{"formula": "CuCo2O4", "sg": "R3m", "xc": "r²SCAN", "theoretical band gap [eV]": 0.00, "expt.": "CuCo2O4 (spinel, Fd-3m): optical gap = 1.38 eV (powder, direct transition, 32 nm crystallites, diffuse reflectance)"}
{"formula": "LiLa₂TaO₆", "sg": "I4/m", "xc": "r²SCAN", "magnetic moment [μB/atom]": 0.00}
{"formula": "thallium cadmium trichloride", "sg": "Pm-3m", "xc": "r²SCAN+rVV10", "shear modulus [GPa]": 16, "Young's modulus [GPa]": 43}
{"formula": "LuCoGaO₄", "sg": "R3m", "xc": "r²SCAN+U", "magnetic moment [μB/atom]": 0.00}
{"formula": "Li3CrH6", "sg": "R-3", "xc": "r²SCAN", "formation energy [eV/atom]": -0.33}
{"formula": "Pd₂PbSb", "sg": "P-6m2", "xc": "LDA", "density [g/cm³]": 11.14, "states at Fermi level [per eV per atom]": 0.49}
{"formula": "CaCoF₄", "sg": "I4₁/a", "xc": "r²SCAN+U", "largest atomic moment [μB]": 2.60, "magnetisation [T]": 0.00, "lead of parallel spins over the best other order [meV per magnetic atom]": -2}
{"formula": "lead metaantimonate", "sg": "P-31m", "xc": "r²SCANh", "volume [Å³/atom]": 14.6, "expt.": "volume = 14.49 Å³/atom (diffraction)"}
{"formula": "Cs2LiBiF6", "sg": "Fm-3m", "xc": "r²SCAN", "formation energy [eV/atom]": -2.86}
{"formula": "ordered LiEuSb₀.₅As₀.₅", "sg": "P2₁/m", "xc": "r²SCAN", "largest atomic moment [μB]": 6.88, "magnetisation [T]": 1.14, "size of the spin polarisation at Fermi level [%]": 100, "lead of parallel spins over the best other order [meV per magnetic atom]": 8}
{"formula": "orthorhombic YMnO3", "sg": "Pnma", "xc": "PBE+U", "magnetic moment [μB/atom]": 0.80, "expt.": "YMnO3 (hexagonal, P63cm): saturation moment per atom = 0.04 μB (in a saturating field, average per Mn over oxygen-deficient strained film on Al2O3 with coexisting ferromagnetic and antiferromagnetic regions, SQUID magnetometry)"}
{"formula": "Cs₂VCl₆", "sg": "I4/mmm", "xc": "r²SCAN+rVV10", "remark": "the magnetic order is undecided", "largest atomic moment [μB]": 0.93, "magnetisation [T]": 0.00, "lead of parallel spins over the best other order [meV per magnetic atom]": -1}
{"formula": "H2SiO", "sg": "R-3", "xc": "r²SCAN+D4", "magnetic moment [μB/atom]": 0.00}
{"formula": "KAs4O6(N3)", "sg": "P6/mmm", "xc": "r²SCAN+rVV10", "density [g/cm³]": 3.62, "energy above competing phases [meV/atom]": 93, "cohesive energy [eV/atom]": 4.21}
{"formula": "NaLi₂N₃", "sg": "Pmmm", "xc": "r²SCAN", "magnetic moment [μB/atom]": 0.00}
{"formula": "RbTe", "sg": "Pbam", "xc": "r²SCAN", "density [g/cm³]": 4.39, "energy above competing phases [meV/atom]": -17, "cohesive energy [eV/atom]": 2.53}
{"formula": "TlNi₂S₂", "sg": "I4/mmm", "xc": "r²SCAN+rVV10", "theoretical band gap [eV]": 0.00, "expt.": "band gap = 0 eV (ThCr2Si2-type tetragonal, metallic, no gap)"}
{"formula": "BaCu₂(BO₃)₂", "sg": "I4/mcm", "xc": "r²SCAN", "largest atomic moment [μB]": 0.64, "magnetisation [T]": 0.00, "lead of parallel spins over the best other order [meV per magnetic atom]": -18}
{"formula": "Rb2SnAs2", "sg": "Ibam", "xc": "HSE06", "theoretical band gap [eV]": 1.58}
{"formula": "CuRe₃Te₄Br₂", "sg": "P-1", "xc": "r²SCAN+rVV10", "density [g/cm³]": 8.17, "energy above competing phases [meV/atom]": 6, "cohesive energy [eV/atom]": 4.37}
{"formula": "Mg₂Zr₇Pt", "sg": "P4/mmm", "xc": "r²SCAN", "remark": "the magnetic order is undecided", "magnetic moment [μB/atom]": 0.02}
{"formula": "calcium carbonate", "sg": "P2₁2₁2₁", "xc": "an optimally tuned hybrid (PBE-based)", "theoretical excess of the least direct gap over the band gap, by the optimally tuned hybrid [eV]": 0.00, "tuned share of exact exchange at short range [%]": 44.4, "spread of the Wannier function that it's tuned on [Å²]": 3.11}
{"formula": "Li₂AlBO₄", "sg": "I-4", "xc": "HSE06", "theoretical least direct gap [eV]": 8.21}
{"formula": "cadmium thiogallate (CdGa₂S₄)", "xc": "HSE06", "theoretical band gap [eV]": 3.31, "expt.": "band gap = 3.44 eV (single crystal, photoelectric measurements)"}
{"formula": "LiNi₂H₃", "sg": "Immm", "xc": "r²SCAN", "formation energy [eV/atom]": -0.18}
{"formula": "TiWNi₂B₂", "sg": "Pmn2₁", "xc": "r²SCAN", "formation energy [eV/atom]": -0.59}
{"formula": "CaAlO(BO₃)", "sg": "P-6", "xc": "r²SCAN", "volume [Å³/atom]": 10.5, "expt.": "CaAlO(BO3) (Ccc2): volume = 12.89 Å³/atom (diffraction)"}
{"formula": "InSeF", "sg": "R3m", "xc": "r²SCAN+rVV10", "volume [Å³/atom]": 18.9}
{"formula": "TlCu(SO₄)₂", "sg": "P-3", "xc": "r²SCAN", "remark": "the magnetic order is undecided", "largest atomic moment [μB]": 1.04, "magnetisation [T]": 0.14, "lead of parallel spins over the best other order [meV per magnetic atom]": 0.0}
{"formula": "CaLuCuS₃", "sg": "Cmcm", "xc": "HSEsol", "volume [Å³/atom]": 19.5}
{"formula": "PbGeTe₂", "sg": "Cm", "xc": "r²SCAN+rVV10", "volume [Å³/atom]": 30.6}
{"formula": "Mn₂MoAl", "sg": "Fm-3m", "case": "double counting: fixed, kelvin: 600", "xc": "PBEsol+DMFT at 600 K with a fixed double counting, paramagnetic", "paramagnet's gap by DMFT [eV]": 0.0, "mass enhancement by DMFT": 1.7, "electronic heat capacity coefficient γ by DMFT, per formula unit [mJ/(mol K²)]": 22.1, "paramagnet's largest lasting local moment along one axis by DMFT [μB]": 0.7, "largest instantaneous local moment along one axis by DMFT [μB]": 2.07}